How well do first-principles methods describe La2Pd2O5 (P42/m)?

Lattice constant a: calculated: HSE06 6.696 Å; r2SCAN 6.71 Å | lab: 6.686 Å (powder); 6.703 Å (diffraction)
Volume: calculated: PBE 14.32 Å³/atom; r2SCAN+rVV10 13.92 Å³/atom; r2SCAN+D3(BJ)-ATM 13.97 Å³/atom; PBEsol 13.7 Å³/atom; r2SCANh 13.99 Å³/atom; HSE06 13.96 Å³/atom; SevenNet-0 (machine-learned potential) 14.31 Å³/atom; SCAN+rVV10 13.88 Å³/atom; PET-OMAD-S (machine-learned potential) 14.08 Å³/atom; CHGNet 0.3.0 (machine-learned potential) 14.42 Å³/atom; r2SCAN 14.07 Å³/atom | lab: 14.05 Å³/atom (diffraction)
Lattice constant c: calculated: r2SCAN 5.625 Å; HSE06 5.604 Å | lab: 5.63 Å (diffraction)
Density: calculated: r2SCAN 7.48 g/cm³; r2SCAN+rVV10 7.57 g/cm³; PBE 7.35 g/cm³; r2SCANh 7.53 g/cm³; HSE06 7.54 g/cm³ | lab: 7.555 g/cm³ (powder, X-ray)